DFT results

With DFT-LDA, we obtain for hcp silver a lattice constant a of 2.834 Å, a lattice constant c of 4.630 Å, a density of 11.12 g/cm³, a mean distance to the nearest neighbour of 2.834 Å, a shortest distance from Ag to its first shell of neighbours of 2.834 Å and a longest distance from Ag to its first shell of neighbours of 2.835 Å. As measured, it has a = 2.93, c = 4.79 Å (diffraction). As measured, Ag (phase not stated) has a density of 10.5 g/cm³ (293 K, cubic). Calculations on lanthanum titanium tantalum oxide (LaTiTaO<sub>6</sub>) (Pna2<sub>1</sub>, orthorhombic) with GGA-PBE yield a lattice constant a of 11.10 Å, a lattice constant b of 5.475 Å, a lattice constant c of 7.601 Å, a density of 6.668 g/cm³, a mean distance to the nearest neighbour of 1.986 Å and a shortest distance from O to its first shell of neighbours of 1.863 Å. With GGA-PBE, we obtain for F2 O1 Sb2 Sr2 Ti2 (I4/mmm, tetragonal) (ε<sub>biax</sub> = +0.5% in the (001) plane) a lattice constant a of 4.132 Å, a lattice constant c of 21.18 Å, a density of 5.221 g/cm³, a mean distance to the nearest neighbour of 2.443 Å, a shortest distance from F to its first shell of neighbours of 2.502 Å and a longest distance from F to its first shell of neighbours of 2.502 Å. When unstrained F2 O1 Sb2 Sr2 Ti2 (I4/mmm) is measured, a = 4.109 Å. With GGA-PBEsol, we obtain for Se1 Te2 Zn3 (Imm2, orthorhombic) a lattice constant a of 4.197 Å, a lattice constant b of 12.58 Å, a lattice constant c of 5.917 Å, a density of 5.638 g/cm³ and a mean distance to the nearest neighbour of 2.509 Å. Calculations on SbTaS2Se2 (P-6m2) (+0.5% uniaxial strain along [11-20]) with PBE+D3(BJ) yield a lattice constant a of 3.488 Å, a lattice constant c of 12.41 Å, a density of 6.644 g/cm³, a mean distance to the nearest neighbour of 2.629 Å, a shortest distance from S to its first shell of neighbours of 2.649 Å and a longest distance from S to its first shell of neighbours of 2.654 Å. With PBE+U, we obtain for barium yttrium vanadium oxide (Ba<sub>2</sub>YVO<sub>6</sub>) (Fm-3m, cubic) a lattice constant a of 8.325 Å. Calculations on CsGaTe2 (C2/c) (-1% biaxial strain in the (010) plane) with GGA-PBEsol yield a lattice constant a of 11.71 Å, a lattice constant b of 11.95 Å, a lattice constant c of 17.67 Å, a density of 4.985 g/cm³, a mean distance to the nearest neighbour of 2.909 Å and a shortest distance from Ga to its first shell of neighbours of 2.605 Å. Calculations on LaFe4P12 (Im-3) with GGA-PBEsol yield a lattice constant a of 7.741 Å, a density of 5.255 g/cm³, a mean distance to the nearest neighbour of 2.266 Å, a shortest distance from La to its first shell of neighbours of 2.978 Å and a longest distance from La to its first shell of neighbours of 3.352 Å. Measurements on it find a = 7.832 Å (filled skutterudite) and a density of 5.08 g/cm³ (X-ray density, X-ray diffraction).